Simulation summary

According to LDA, rock-salt CsBr [Fm-3m] has a volume of 44 Å³ per atom.

At the PET-OMat-S (machine-learned potential) level, Fe2CoNi2 [No. 107] shows a volume of 11 Å³ per atom.

According to PBEsol, SnCoPF [No. 123] has a volume of 17 Å³ per atom.

At the MACE-MPA-0 (machine-learned potential) level, cadmium indium sulfide [No. 82] shows a volume of 27 Å³ per atom. Measurements on CdIn2S4 (Fd-3m) find a volume of 22.48 Å³/atom (diffraction).

At the PBE level, FeIrNi2 [No. 25] (under uniaxial strain of +0.5% in the [010] direction) shows a volume of 12 Å³ per atom.

At the CHGNet 0.3.0 (machine-learned potential) level, ordered Ge0.75Sn0.25O2 [No. 12] shows a volume of 10 Å³ per atom.

According to PBEsol, ZrTa5C6 [P-3m1] (+1% uniaxial strain along [11-20]) has a volume of 11 Å³ per atom.

At the PET-OMat-S (machine-learned potential) level, ordered Hf0.4Zr0.6N [No. 12] (biaxial ε∥ = -2.4%, (010) plane) shows a volume of 12 Å³ per atom.

At the PET-OMat-S (machine-learned potential) level, Fe2Pt3Co3 [No. 99] shows a volume of 13 Å³ per atom.

According to PET-MAD-S 1.6 (machine-learned potential), TiAl5 [No. 164] has a volume of 16 Å³ per atom.

According to PET-MAD-S 1.6 (machine-learned potential), simple cubic Bi [Pm-3m] has a volume of 34 Å³ per atom. As measured, Bi (R-3m) has a volume of 35.39 Å³/atom (diffraction).

According to PBEsol+U, LuTiSi [No. 129] has a volume of 19 Å³ per atom.

At the rigid-ion Morse (force field) level, TiSi2O6 [No. 15] shows a volume of 12 Å³ per atom.

According to MACE-MPA-0 (machine-learned potential), MnVC2 [No. 187] has a volume of 9 Å³ per atom.

According to PET-OMAD-S (machine-learned potential), rhodium silicide [No. 14] has a volume of 13 Å³ per atom. Experiment gives it a volume of 13.04 Å³/atom (diffraction).

According to r2SCAN, MgEr [No. 221] (remark: doubtful) has a volume of 27 Å³ per atom. Experiment gives it a volume of 26.54 Å³/atom (diffraction).

At the PBEsol level, MnCoTe2 [No. 51] (biaxial ε∥ = -3%, (001) plane) shows a volume of 17 Å³ per atom.

At the rigid-ion Morse (force field) level, zirconium germanate [No. 59] shows a volume of 11 Å³ per atom. Measurements on ZrGeO4 (I41/a) find a volume of 10.41 Å³/atom (diffraction).

At the MEAM (force field) level, hcp nickel [No. 194] (under uniaxial strain of +0.8% in the [1-100] direction) shows a volume of 11 Å³ per atom. In experiments on unstrained Ni (Fm-3m), the volume is 10.94 Å³/atom (diffraction).

According to PW91, In4AlAs5 [I-4] has a volume of 29 Å³ per atom.

According to PBEsol, Hf2CoPt3Si4 [No. 21] has a volume of 15 Å³ per atom.

According to PET-OMAD-S (machine-learned potential), ScInO3 [No. 161] (biaxial ε∥ = -3%, (0001) plane) has a volume of 12 Å³ per atom.

At the SevenNet-0 (machine-learned potential) level, LiMoPO5 [No. 62] (biaxial ε∥ = +0.5%, (100) plane) shows a volume of 12 Å³ per atom.

At the PBEsol level, ordered Sn0.5Ge0.5 [No. 156] (biaxial ε∥ = +1.2%, (0001) plane) shows a volume of 29 Å³ per atom.

According to LDA, ordered GaSb0.25As0.5P0.25 [No. 111] has a volume of 23 Å³ per atom.

According to SevenNet-0 (machine-learned potential), Li2VNiS4 [No. 12] has a volume of 15 Å³ per atom.

According to PBE, ordered CsTa0.5Nb0.5O3 [No. 123] has a volume of 14 Å³ per atom.

According to PBEsol, MgCdZnO3 [No. 156] (biaxial ε∥ = +2%, (11-20) plane) has a volume of 11 Å³ per atom.

According to SevenNet-l3i5 (machine-learned potential), LaRu3GeSi [No. 188] (remark: doubtful) has a volume of 17 Å³ per atom.

According to PET-OMat-S (machine-learned potential), Th3Ge2 [No. 127] (biaxial ε∥ = -2.25%, (001) plane) has a volume of 26 Å³ per atom. When unstrained Th3Ge2 (P4/mbm) is measured, the volume is 26.51 Å³/atom (diffraction).

According to GFN1-xTB (tight binding), ordered MoS1.5Se0.5 [No. 11] (remark: doubtful: it relaxed to a cell whose proportions differ from the given one's by over 8%) has a volume of 19 Å³ per atom.

At the vdW-DF level, anatase HfO2 [I41/amd] shows a volume of 15 Å³ per atom. Experiment gives HfO2 (P21/c) a volume of 11.53 Å³/atom (diffraction).